Simulation summary

[r2SCAN] AgSr in Pm-3m, #221, on the lattice of SrMg: electron-phonon coupling constant λ = 1.022, electron MFP at 300 K = 2.935 nm
[r2SCAN] CaPd2Al in Pmmn: electron-phonon coupling constant λ = 0.215, electron MFP at 300 K = 16.39 nm
[r2SCAN] InMgRh2 in Fm-3m, #225, on the lattice of MgNi2In: electron-phonon coupling constant λ = 0.084, electron MFP at 300 K = 41.76 nm
[r2SCAN] AgCa2Cd in Fm-3m, #225: electron-phonon coupling constant λ = 0.363, electron MFP at 300 K = 9.059 nm
[PBEsol] AlCu in P21/m, #11: electron-phonon coupling constant λ = 0.308, electron MFP at 300 K = 18.53 nm
[PBEsol] HV in Cccm, #66: electron-phonon coupling constant λ = 0.302, electron MFP at 300 K = 9.072 nm
[r2SCAN] Mo2TaTi in Pmmm, #47: electron-phonon coupling constant λ = 0.933, electron MFP at 300 K = 3.567 nm
[r2SCAN] TaW2MoAs4 in Amm2, on the lattice of TaW2MoP4: electron-phonon coupling constant λ = 0.260, electron MFP at 300 K = 9.395 nm
[PBEsol] Nb3MoSi2Ge2 in Pmm2 (remark: doubtful): electron-phonon coupling constant λ = 0.593, electron MFP at 300 K = 4.870 nm
[PBEsol] LaNi4Si in Cmmm, #65: electron-phonon coupling constant λ = 0.370, electron MFP at 300 K = 4.838 nm
[r2SCAN] Ti2VGeSi5 in C2: electron-phonon coupling constant λ = 0.252, electron MFP at 300 K = 12.99 nm
[PBEsol] A15 Mo: electron-phonon coupling constant λ = 0.442, electron MFP at 300 K = 5.703 nm [experiment: Mo (bcc, Im-3m): electron–phonon coupling constant 0.41 (by McMillan's formula, Coulomb pseudopotential taken as 0.13)]
[r2SCAN] TaW in Fd-3m, #227 (remark: doubtful: two programs disagree under PBEsol): electron-phonon coupling constant λ = 0.407
[r2SCAN] AuRuZn2 in Fm-3m, #225: electron-phonon coupling constant λ = 0.102, electron MFP at 300 K = 25.61 nm
[r2SCAN] Hf2Rh6C in Fm-3m: electron-phonon coupling constant λ = 0.287, electron MFP at 300 K = 6.038 nm
[r2SCAN] TiRu3Al2 in Cmmm: electron-phonon coupling constant λ = 0.346, electron MFP at 300 K = 8.622 nm
[r2SCAN] Ir2Nb3Ti3 in Pmm2, #25: electron-phonon coupling constant λ = 0.482, electron MFP at 300 K = 3.520 nm
[r2SCAN] Pd7Zn in Fm-3m: electron-phonon coupling constant λ = 0.306, electron MFP at 300 K = 7.916 nm
[r2SCAN] La2ScSi2 in Immm: electron-phonon coupling constant λ = 0.382, electron MFP at 300 K = 3.902 nm
[PBEsol] AlTi in Pmma, #51: electron-phonon coupling constant λ = 0.368, electron MFP at 300 K = 4.228 nm
[PBEsol] IrRu3 in Pmm2, #25: electron-phonon coupling constant λ = 0.406, electron MFP at 300 K = 8.095 nm
[r2SCAN] Hf2N3W2 in Imm2, #44 (remark: doubtful): electron-phonon coupling constant λ = 1.512, electron MFP at 300 K = 1.318 nm
[r2SCAN] Ag5Ca in F-43m, #216: electron-phonon coupling constant λ = 0.385, electron MFP at 300 K = 11.04 nm
[r2SCAN] InOY3 in Pm-3m, #221: electron-phonon coupling constant λ = 0.405, electron MFP at 300 K = 5.335 nm
[r2SCAN] AgInZr6 in Pm-3, #200: electron-phonon coupling constant λ = 0.510, electron MFP at 300 K = 3.983 nm
[r2SCAN] B2Ir2La in Fddd, #70: electron-phonon coupling constant λ = 0.594, electron MFP at 300 K = 4.003 nm
[r2SCAN] LuPd2Sn in Fm-3m, #225: electron-phonon coupling constant λ = 0.854, electron MFP at 300 K = 4.209 nm [experiment: electron–phonon coupling constant 0.58 (polycrystal, by McMillan's formula, inverted McMillan formula from Tc and the Debye temperature)]
[r2SCAN] C3HfNbTa in P3m1, #156, +2.4% biaxial strain in the (11-20) plane, other dimensions held: electron-phonon coupling constant λ = 0.834, electron MFP at 300 K = 3.686 nm
[r2SCAN] Y6Al2C in Fm-3m, on the lattice of Y6Al2O: electron-phonon coupling constant λ = 0.478, electron MFP at 300 K = 4.066 nm
[PBEsol] Ir3W in Pm-3m, #221: electron-phonon coupling constant λ = 0.501, electron MFP at 300 K = 5.339 nm
[PBEsol] CNZr2 in Pmma, #51: electron-phonon coupling constant λ = 0.715, electron MFP at 300 K = 4.521 nm
[r2SCAN] CuHfNiPt in Pmmm, #47: electron-phonon coupling constant λ = 0.400, electron MFP at 300 K = 4.688 nm